DFT results

crystal	symmetry	case	theory	remark	calculated band gap [eV]	experimental value
tin(II) sulfide	-	two-dimensional (2D) nanosheet, biaxial in-plane strain ε = -1.5%	HSE06@PBE	-	1.8	-
Hf2ZrTiO8	P2	-	DFT-PBEsol	-	3.0	-
BiGaO3	R3c	(0001)-plane biaxial strain: -2.25%	HSE06@PBE	-	4.3	-
SnCdS2	P-6m2	-	hybrid DFT (HSE06)	-	0.0	-
LiNbO3-type manganese(II) titanate	-	-	DFT-PBE	not the ground state	0.9	-
Al8N5P3	P3m1	-	DFT-PBEsol	-	0.0	-
Ge3C2	Imm2	pressurized to 4 GPa	optB86b-vdW	-	0.0	-
Ge3Si	P3m1	-	rVV10	-	0.0	-
InZn3	Pmm2	cell parameters taken from CdZn3	LDA (VWN)	-	0.0	-
Nb2Se5	I4/mmm	pressurized to 7.5 GPa	DFT-PBE	-	0.0	-
LaAgV2O6	P4/mmm	pressurized to 2 GPa	DFT-PBE	-	0.0	-
zirconium oxide	Fm-3m	-	vdW-DF-cx+U	-	3.3	band gap = 5.8 eV (cubic fluorite, indirect)
Hf2SnSiO8	Immm	-	mBJ	-	4.4	-
anti-NiAs-type niobium mononitride	-	-	TPSS	-	0.0	NbN (δ, cubic, Fm-3m): band gap = 0 eV (a metal, no gap)
monoclinic aluminium niobate	-	uniaxial strain ∥ [001]: -1%	DFT-PBE	-	3.6	-
TaW3S8	Pmm2	(010)-plane biaxial strain: -3%	r2SCAN+D3(BJ)	-	0.0	-
Sr2ZrTiO6	Amm2	pressurized to 8 GPa	PW91	-	2.6	-
CaCdO2	P4/mmm	(001)-plane biaxial strain: +3.6%, cell clamped out of plane	HSE06@PBE	-	1.4	unstrained Cd0.5Ca0.5O (alloy, Fm-3m): optical gap = 2.83 eV
BaPbZr2O6	I4mm	-	hybrid DFT (HSE06)	-	4.7	-
InAl5As2Sb4	P3m1	cell parameters taken from InGa5As2Sb4	hybrid DFT (HSE06)	-	1.1	-
NbMo2	P-3m1	(0001)-plane biaxial strain: +1.2%	PBEsol+SOC	-	0.0	-
Cu2Ni3Sn2	Cm	(100)-plane biaxial strain: +2.4%	DFT (LDA)	-	0.0	-
VPtS2Se2	C2/m	uniaxial strain ∥ [001]: +3%	PBE+D3(BJ)	-	0.0	-
Ni4GeSi3	R3	(0001)-plane biaxial strain: +1.2%	TPSS	-	0.0	-